DFT results

compound  space group  case  theory  remark  result  lab value
Pt₃CoSi₄  Pm  -  DFT-LDA  -  E_f -0.73 eV/atom  -
Ca₂CrPO₆  Cmc2₁  -  PBE+U  -  largest atomic spin magnetic moment 2.890 Bohr magnetons  -
CoAuSb₄  C2/m  -  rev-vdW-DF2  -  density of states N(E) averaged over approximately E_F ± 0.2 eV 0.580 states/eV per atom  -
Zr7V  P-6m2  -  DFT (PBEsol)  -  mass density 6.669 g/cm3; mean nearest-neighbour distance 3.015 Å; unit-cell edge length a 3.171 Å; cell length c 19.72 Å; mean distance between the zirconium site and the 12 closest atoms 3.141 Å  -
ordered GaTe₀.₅Se₀.₅  P6₃mc  -  PET-MAD-S 1.6+D3(BJ) (machine-learned potential)  without LO-TO splitting  highest Γ-point phonon frequency 296 cm^-1  -
Hg₃Cd₃STe₅  Pmmm  -  MACE-MPA-0 (machine-learned potential)  -  E_f -0.18 eV/atom  -
TiNbRu2  P4/mmm  -  PET-MAD-S 1.6 (machine-learned potential)  -  E_f -0.55 eV/atom  -
BaPbHf2O6  P4/mmm  -  DFT-LDA  -  unit-cell edge length a 4.102 Å; cell length c 8.199 Å; mass density 9.599 g/cm3; mean nearest-neighbour distance 2.215 Å  -
ordered In₀.₂Ga₀.₈P₀.₆As₀.₄  R3m  -  DFT-LDA  -  harmonic mean of the directional hole effective masses 0.133 m0  -
ordered YIn₁.₅Al₀.₅N₃  Pmm2  at 4 GPa  PET-MAD-S 1.6 (machine-learned potential)  -  volume per atom 12.4 Å³ per atom  -
In2PSb  P-4m2  -  vdW-DF-cx  -  min. optical phonon freq. at Γ (imag. as negative) 43.45 cm^-1  -
ordered Sc₀.₇₅In₀.₂₅N  R3̄m  +1.2% uniaxial deformation along [11̄00]  DFT (PBE)  -  volume per atom 11.9 Å³ per atom  -
PdAu  R3̄m  +2.4% isotropic strain within the (101̄0) plane  PET-MAD-S 1.6 (machine-learned potential)  -  strain energy 7.841 meV/atom; mean in-plane normal stress in the tension-positive convention 3.317 GPa  -
SnPtS₂Te₂  Cm  -  PET-MAD-S 1.6 (machine-learned potential)  -  bulk modulus 38 GPa  -
Ru3NiCuAl3  Amm2  +1% biaxial strain in the (001) plane  DFT (PBE)  -  density of states N(E) averaged over approximately E_F ± 0.2 eV 0.945 states/eV per atom; strain energy 2.820 meV/atom; mean in-plane normal stress in the tension-positive convention 3.414 GPa  -
Ga₃PAs₂  Imm2  at the lattice parameters of In₃PAs₂  DFT (PBEsol)  without LO-TO splitting  highest Γ-point phonon frequency 257 cm^-1  -
Sr₂CaV₂O₇  I4/mmm  -  PBE+U  -  largest atomic spin magnetic moment 0.960 Bohr magnetons  -
Ru₄Ir₃  P3m1  -1.5% uniaxial deformation along [112̄0]  DFT-LDA  -  density of states N(E) averaged over approximately E_F ± 0.4 eV 0.871 states/eV per atom  -
TiVS₄  P3̄m1  -  r2SCAN meta-GGA  doubtful: it includes the strain energy of another functional's geometry  E_f -1.24 eV/atom  -
ordered ScIn₀.₅Ga₀.₅O₃  R3  -  AM05  doubtful: it includes the strain energy of another functional's geometry  E_f -2.57 eV/atom  -
wurtzite GaN  -  -2% uniaxial deformation along [11̄00]  PET-OMat-S (machine-learned potential)  -  strain energy 4.421 meV/atom; uniaxial stress (+ tensile, − compressive) -5.913 GPa  -
RbOH  Cmcm  -2% isotropic strain within the (001) plane  DFT (PBE)  -  strain energy 1.657 meV/atom; mean in-plane normal stress in the tension-positive convention -0.554 GPa  -
Fe₂PI  R3̄m  -  PET-OMat-S (machine-learned potential)  -  E_f -0.01 eV/atom  -
Sn₂CdSe₃  P3̄m1  -  PET-OMAD-S (machine-learned potential)  -  volume per atom 25.0 Å³ per atom  -
ordered Hg₀.₅Zn₀.₅S  P3m1  -  DFT-LDA  without LO-TO splitting  highest Γ-point phonon frequency 346 cm^-1  -
ordered Ge₀.₆₂₅Si₀.₃₇₅  P3m1  +1.2% uniaxial deformation along [11̄00]  DFT (PBEsol)  -  average Poisson strain -0.227 %  -
rock salt SrTe  -  +1.5% isotropic strain within the (001) plane  WC  -  calculated bandgap 1.63 eV  unstrained SrTe (Fm-3m): smallest direct gap = 3.6 eV (optical spectroscopy)
ordered W₀.₃₇₅Mo₀.₆₂₅N  C2/m  -  PET-OMAD-S (machine-learned potential)  -  Voigt–Reuss–Hill shear modulus 206.3 GPa; Hill-averaged Young's modulus 518.7 GPa; VRH Poisson's ratio 0.257; longitudinal sound velocity v_l (polycrystalline) 7.237 km/s; v_t (polycrystal) 4.139 km/s; θ_D from elastic constants 638.7 K  -
LiMnVF₆  P4₂nm  -0.75% isotropic strain within the (110) plane  r2SCAN meta-GGA  -  calculated bandgap 0.00 eV  -
In₃NP₂  Pm  -0.8% isotropic strain within the (001) plane  PET-OMat-S (machine-learned potential)  -  volume per atom 22.2 Å³ per atom  -
ordered W₀.₇₅Mo₀.₂₅Se₂  Pm  -  r2SCAN meta-GGA  doubtful: it includes the strain energy of another functional's geometry  E_f -0.53 eV/atom  -
NbSe₂  -  isolated sheet, under an in-plane biaxial strain of +3.6%  DFT (PBE)  -  min. optical phonon freq. at Γ (imag. as negative) 112.1 cm^-1  -